First-principles data

formula & symmetry & case & experiment & theory & remark & vacuum work function [eV] \\
\hline
Nb2CTe & Imm2 & (100) surface, 8.0 Å film & - & GGA-PBE & - & 4.36 \\
WP & - & (100) slab, about 9 Å thick, with Sb for the outermost P & - & PW91 & - & 4.78 \\
Sb$_6$SSe$_4$Te$_4$ & - & Si on the Sb site (site 3 of 4) in a sheet, 5.56% Si & - & GGA-PBEsol & doubtful & 4.87 \\
TiNbGe2 & Cmmm & (010) surface, 9.4 Å film & - & GGA-PBEsol & - & 3.83 \\
SnSSe & - & As on the Se site in a sheet, 8.33% As & - & GGA-PBE & doubtful & 5.81 \\
WVS4 & Pmmn & sheet, 1 layer & - & rev-vdW-DF2 & - & 6.03 \\
W$_2$RuZr$_3$Si$_3$ & - & (010) slab, about 12 Å thick ({10-10} on the underlying hexagonal axes) & - & revPBE & - & 3.41 \\
pyrite-type PdSe$_2$(010) slab & - & 6.3 Å film & PdSe2 (puckered pentagonal layered, Pbca): work function 4.88 eV (film, 20 layers, Kelvin probe force microscopy) & GGA-PBE & - & 5.11 \\